First-principles data

formula & space group & system & observed & theory & remark & calculated band gap [eV] \\
\hline
trigonal SnSi$_4$C$_5$ & #156 & - & - & HSE06 & - & 1.54 \\
NaHCl2 & Pnnm & - & - & HSE06 & - & 6.89 \\
rhombohedral Zn$_4$S$_3$Te & #160 & pressurized to 4 GPa & - & PBE0 & - & 1.95 \\
monoclinic MgSnPbTe$_3$ & #12 & ordered C2 structure with 57% unlike-atom pairs & - & M11 & doubtful: a label or description may not fit the structure that was computed & 4.82 \\
tetragonal AlGaPSb & #115 & - & - & r2SCAN & - & 0.71 \\
MoGe2 & P6222 & -1.5% biaxial strain in the (0001) plane & unstrained MoGe2 (phase not stated): band gap 0 eV (metallic, no gap) & PBEsol & - & 0.00 \\
triclinic C$_8$H$_{10}$N$_2$Se$_6$ & #1 & - & - & LDA & - & 0.17 \\
tetragonal Al$_4$Nb$_2$Nd & #139 & - & - & HSE06 & - & 0.00 \\
triclinic CH$_7$Al$_3$O & #2 & lattice fixed to that of CH$_7$Ga$_3$O & - & MGGAC & - & 2.80 \\
orthorhombic GaCdTiMg & #47 & lattice fixed to that of MgTiZnGa & - & r2SCAN & - & 0.00 \\
B-Ta$_2$O$_5$ & - & +0.75% [100] uniaxial strain & unstrained Ta2O5 (Amm2): band gap 4.0 eV (powder, diffuse reflectance) & evGW0@r2SCAN & - & 4.85 \\
V2Cr2Al5 & Immm & +1% biaxial strain in the (001) plane & - & r2SCAN & doubtful & 0.00 \\